Simulation summary

compound; space group; system; experiment; method; remark; result
Cu2GeSe3; Cmc21; (100) surface, 5.8 Å film; bulk Cu2GeSe3 (Imm2): band gap = 0.78 eV; HSEsol; -; calculated minimum direct band gap 1.983 eV
AuRhGeSeS3; No. 12; -; -; r²SCAN; -; formation energy per atom -0.4 eV per atom
In3Ga2P2Sb3; R3m; (11-20) surface, 6.5 Å film; -; r²SCAN; -; conduction band minimum below the vacuum level 4.5 eV
Mo2STe3; No. 187; neutral S(i), 48-atom cell; -; GAM; doubtful; "total magnetic moment per cell 0.367 μ_B; largest local magnetic moment (spin contribution) 0.112 μ_B"
BaZrAs2O8; No. 12; Sr(Ba), 1 in 4; -; HSE06; -; "calculated widest DOS gap near the Fermi level E_F 5.707 eV; calculated energy gap between occupied and unoccupied states 5.707 eV"
Sc2BiSbTe6; No. 6; sheet, 2 layers; -; rVV10; doubtful; ionisation energy 3.8 eV
Ta2W (10-11); No. 164; 9.2 Å film; -; LDA; -; workfunction 3.8 eV
Mn8CoNi3Al4; No. 215; -; -; PET-OMat-S (machine-learned potential); -; "G_VRH 77.31 GPa; Hill-averaged Young's modulus 191.3 GPa; highest Γ-point phonon frequency of the simulation cell 359.5 cm-1; VRH Poisson's ratio 0.237; longitudinal wave velocity of the polycrystalline aggregate 5.750 km s⁻¹; transverse sound velocity v_t of the polycrystalline aggregate 3.376 km s⁻¹"
CsZnInP2 (110); No. 12; 11.9 Å film; -; HISS+SOC; -; calculated energy band gap 1.6 eV
TiPd2; I4/mmm; (001) surface, 8.6 Å film; -; r²SCAN; -; mean density of states in a window of roughly ±0.2 eV centred on E_F 0.893 states/eV per atom
Fe2PdNi; I4/mmm; (100) surface, 3.6 Å film; -; PBEsol; -; "mean density of states in a window of roughly ±0.2 eV centred on E_F 0.976 states/eV per atom; spin polarisation in the vicinity of the Fermi level -67.43 %; largest local magnetic moment (spin contribution) 2.998 μ_B"
ZrNbTe4; No. 12; sheet, 1 layer; -; HSEsol; -; mean density of states in a window of roughly ±0.2 eV centred on E_F 0.424 states/eV per atom